## rock-salt potassium bromide (space group Fm-3m)
PBE results
directionally averaged hole effective mass (harmonic mean): 1.357 m₀

## colquiriite lithium calcium aluminum fluoride
LDA results
computed band gap: 7.28 eV
measured: optical gap 11.07 eV (VUV absorption edge at 112 nm)

## HfTiSi2 (space group P21/m), +2% uniaxial strain along [010], other dimensions held
PBE results
computed band gap: 0.00 eV

## AlGa3In2N6 (space group Cm)
GFN1-xTB (tight binding) results
atomic volume: 14.2 Å³/atom

## wurtzite cadmium sulphide (space group P63mc), +1% biaxial strain in the (0001) plane
PBE results
perpendicular strain ε_⊥ along the (0001) normal: -0.856 %

## SnSi (space group I212121)
PBE results
formation energy: 0.13 eV atom⁻¹

## MgZn2HgSe4 (space group Pmm2)
r²SCAN results
atomic volume: 25.2 Å³/atom

## Sn2Ag3Ni3 (space group Amm2), -1% biaxial strain in the (001) plane
PBEsol results
maximum distance from Ni to its first-shell neighbors: 3.122 Å
perpendicular strain ε_⊥ along the (001) normal: 1.588 %

## SiO2 (silica) (space group C2221)
r²SCAN results
atomic volume: 14.9 Å³/atom
measured: volume 15.08 Å³/atom (diffraction)

## NiZn3Br8, two-dimensional (2D) nanosheet
PBEsol results
computed band gap: 0.91 eV

## AgNb (space group Pmma)
PBEsol results
formation energy: 0.24 eV atom⁻¹

## Al5Cu4Pt (space group C2/m)
LDA results
remark: doubtful: it includes the strain energy of another functional's geometry
formation energy: -0.39 eV atom⁻¹

## HgCdS2 (space group P-4m2), +2% uniaxial strain along [110], other dimensions held
MACE-MPA-0 (machine-learned potential) results
remark: without LO-TO splitting
highest optical phonon frequency at Γ: 247 1/cm

## Pt5Fe (space group P-3m1)
r²SCAN results
net spin moment: 0.77 μ_B/atom

## Pt2NBr (space group P-4m2)
PBEsol results
formation energy: 0.40 eV atom⁻¹

## Pd2Lu (space group I4/mmm), on the lattice of LuAg2
TPSS results
DOS near E_F (about ±0.2 eV): 0.601 states/eV per atom